First-principles data

zinc silicate (space group I-42m) by AM05 (remark: without LO-TO splitting) -> highest zone-center phonon 896 cm⁻¹
Ta2Ni3Ir (space group R-3m) by SevenNet-l3i5 (machine-learned potential) (remark: without LO-TO splitting) -> highest zone-center phonon 372 cm⁻¹
Si2CN4 (space group Aea2), +0.5% biaxial strain in the (001) plane by DFT (PBEsol) -> energy relative to the unstrained cell 0.864 meV/atom, mean in-plane stress, positive in tension 2.067 GPa
CrRh₄ (space group I4/mmm) by HSE06 hybrid DFT (remark: without LO-TO splitting) -> highest zone-center phonon 280 cm⁻¹
zinc-blende BeSe (space group F-43m), +0.5% biaxial strain in the (001) plane by DFT-LDA (remark: without LO-TO splitting) -> highest zone-center phonon 518 cm⁻¹; vs experimental value: BeSe (F-43m): highest zone-centre phonon = 501 cm⁻¹ (film, Raman scattering)
Na₂SSnTe₂ (space group P3m1) by HSE06 hybrid DFT -> lowest optical phonon at the zone centre (negative if imaginary) 37.49 cm⁻¹
InSr₄Zn (space group P4/mmm) by HSE06 hybrid DFT -> volume 40 Å³ per atom
GeNbSi₃W (space group Cm) by r2SCAN+SOC -> density of states within about 0.2 eV of the Fermi level 0.243 states/eV per atom
LiLuOS (space group P4/nmm), on the lattice of LiLaOS by HSE06 hybrid DFT -> calculated smallest direct gap 3.619 eV
FeGa₅La (space group P4/mmm) by r2SCAN meta-GGA (remark: not the ground state; doubtful) -> formation energy -0.3 eV per atom
rocksalt hafnium nitride (space group Fm-3m), shear strain of +3.6% between the [110] and [001] directions by optB88-vdW -> lowest optical phonon at the zone centre (negative if imaginary) 482.4 cm⁻¹
HfNiSi₃Zr (space group Amm2) by DFT (PBEsol) -> lowest optical phonon at the zone centre (negative if imaginary) 115.3 cm⁻¹
HfS₂Se₄Sn₂ (space group P3m1) by HISS -> calculated band gap 1.5 eV
NTi₃ (space group R-3c) by r2SCAN meta-GGA -> phonon-limited resistivity at 300 K 85 μΩ cm
MoV (space group P4/nmm), superlattice with a 4 + 4 repeat by DFT (PBEsol) -> formation energy -0.1 eV per atom
Pt3Ru3GeSi2 (space group P-62m) by DFT (PBEsol) -> formation energy -0.3 eV per atom
BaGaGeZn₂ (space group I-4m2) by DFT (PBEsol) -> density 6.438 g/cm³, mean distance to the nearest neighbour 2.757 Å, lattice constant a 4.406 Å, lattice constant c 10.91 Å, mean distance from the Zn site to its 5 nearest neighbours 2.620 Å
AuIn₂ (space group P4/mmm) by AM05 (remark: doubtful) -> mean Fermi velocity 10.18 10⁵ m/s
AlZr₂ (space group I4/mcm) by PET-OMat-S (machine-learned potential) -> lowest optical phonon at the zone centre (negative if imaginary) 79.45 cm⁻¹
Al₂C₂Sr (space group P-3m1), (0001) biaxial strain, ε = +0.5% by PET-OMat-S (machine-learned potential) -> mean lattice thermal conductivity at 300 K 17.18 W/(m K), lattice thermal conductivity across the c axis at 300 K 20.47 W/(m K), lattice thermal conductivity along the c axis at 300 K 10.59 W/(m K), mean lattice thermal conductivity at 300 K with a single isotope of each element 17.37 W/(m K)
Ba₂CuGe₂Zn (space group P-6m2) by PET-OMAD-S (machine-learned potential) -> shear modulus (Hill average) 23.00 GPa, Young's modulus (Hill average) 58.93 GPa, elastic constant C11 82.23 GPa, elastic constant C12 37.27 GPa, elastic constant C13 26.30 GPa, elastic constant C33 65.14 GPa
CdNi₂Zr (space group P4/mmm) by DFT-LDA (remark: without LO-TO splitting) -> highest zone-center phonon 224 cm⁻¹
BaNa₂S₄Si (space group I-42m) by HISS -> calculated band gap 4.4 eV
Mg2MnHf3Ir6 (space group Immm) by r2SCAN meta-GGA -> density 15.56 g/cm³, mean distance to the nearest neighbour 2.741 Å, lattice constant a 4.484 Å, lattice constant b 6.338 Å, lattice constant c 13.46 Å, mean distance from the Mn site to its 14 nearest neighbours 2.924 Å